Calculated properties

With HSE06+D3, we obtain for Au2N4TeSe (P1) a computed band gap of 1.59 eV. With SCAN, we obtain for WTe2 (P63mc) a computed band gap of 0.00 eV. When WTe2 (1T') is measured, the band gap is 0.06 eV (monolayer, film, epitaxial, approximate, spin-orbit gap, STS and ARPES). Calculations on orpiment (As$_2$S$_3$) (uniaxially strained by -3.6% along [001], zero transverse strain) with revM11 yield a computed band gap of 7.55 eV. Measurements on unstrained As2S3 (monoclinic, P21/c) find a band gap of 2.5 eV. With DD-r2SCANH, we obtain for YIn$_3$B$_4$O$_{12}$ (R32) (under 16 GPa pressure) a computed band gap of 7.39 eV. With HSE06 hybrid DFT, we obtain for NiCuAl2 (P4/mmm) (+2% biaxial strain in the (001) plane, other dimensions held) a computed band gap of 0.00 eV. Calculations on SnZn6S7 (R3m) with HSE06 hybrid DFT yield a computed band gap of 0.90 eV. Calculations on BiNbO$_4$ (P2/c) with DSH yield a computed band gap of 3.82 eV. Measurements on BiNbO4 (Pnna) find a band gap of 3.08 eV (powder, diffuse reflectance). Calculations on LuCo (R$\bar{3}$m) with PBEsol+SOC yield a computed band gap of 0.00 eV. Calculations on Mg$_4$NiPtS$_8$ (C2/m) (+0.8% strain applied along the [100] axis) with HSE06 hybrid DFT yield a computed band gap of 0.00 eV. Calculations on ErScP2O8 (I-4m2) with DFT (PBEsol) (remark: doubtful: the run may have ended in a false, metastable or unconverged electronic or spin state) yield a computed band gap of 0.00 eV. With HSE06 hybrid DFT, we obtain for Pb$_3$Zn$_2$S$_2$Te$_3$ (Cm) a computed band gap of 1.02 eV. Calculations on BaLa$_2$Nb$_2$O$_9$ (I4/mmm) with HSE06 hybrid DFT yield a computed band gap of 2.93 eV.